According to vdW-DF, the (001) surface of Mg4Sb2O in I4/mmm, no. 139 (14.4 Å film) (remark: doubtful: it includes the strain energy of another functional's geometry) has a surface energy of 0.46 J/m². According to DFT-PBEsol, the neutral Zn vacancy (site 2 of 2) in ordered Cd0.25Zn0.75O in Amm2, no. 38 (32-atom cell) (remark: doubtful: the moment doesn't fit the electron count, so bands are partly filled on this k-mesh) has a net spin moment of the cell of 1.719 μB and a largest spin moment on one atom of 0.238 μB. According to DFT-PBE, wurtzite CdS (remark: doubtful: it includes the strain energy of another functional's geometry) has an energy of formation of -0.62 eV per atom. Measurements on it find a formation enthalpy of -34.5 kcal/mol (α, wurtzite, 298 K). According to DFT-PBE, the (0001) surface of Mg2Pt3O8 in R-3m, no. 166 (9.7 Å film) (remark: doubtful: it includes the strain energy of another functional's geometry) has a surface energy of 0.69 J/m². At the PBE+D3(BJ) level, an isolated sheet of BiSbSeTe2 in Pm, no. 6 (2 layers) shows a cleavage energy of 0.43 J/m². According to HSE03, the neutral In vacancy (site 3 of 4) in In4Al3GaSe12 in R3, no. 146 (40-atom cell) has a calculated gap between filled and empty levels of 0.165 eV. According to DFT (r2SCAN), the (110) surface of ordered Ti0.5Zr0.5N in P4/mmm, no. 123 (8.8 Å film) has a mean distance to the nearest neighbour of 2.109 Å, a distance between the film's outermost nuclei of 6.777 Å and a shortest distance between two atoms of 1.964 Å. At the PET-MAD-S 1.6+D3(BJ) (machine-learned potential) level, BiSbTe3 in C2/m, no. 12 shows a volume of 34.0 Å³ per atom. According to DFT-PBEsol, ZnCdRh4O8 in F-43m (remark: doubtful) has a mean electronic relative permittivity of 9.578 and a long-wavelength refractive index (mean over directions) of 3.095. According to PET-OMat-S (machine-learned potential), scheelite-type NaO4I has a volume of 14.9 Å³ per atom. In the lab, NaO4I (I41/a) shows a volume of 14.18 Å³/atom (diffraction). At the rev-vdW-DF2 level, Co3Cl5Br in Cm, no. 8 shows a volume of 20.7 Å³ per atom. According to DFT (r2SCAN), the (11-20) surface of Si2CGe in P3m1 (6.9 Å film) has an electron affinity of 4.46 eV. At the PET-OMat-S (machine-learned potential) level, the (10-10) surface of ScGaN2 in R-3m (4.5 Å film) shows a surface energy of 1.93 J/m². According to HSE06@PBE, the (11-20) surface of ordered Mg0.5Zn0.5Se in R3m, no. 160 (12.4 Å film) has an ionization potential of 6.59 eV. According to DFT (LDA), 1T-HfSe2 has a calculated gap between filled and empty levels of 0.140 eV. At the rev-vdW-DF2 level, an isolated sheet of AlBCO in P3m1, no. 156 (1 layer) shows a mean distance to the nearest neighbour of 1.711 Å, a height between the outermost atoms of 2.804 Å and a lattice constant a of 2.833 Å.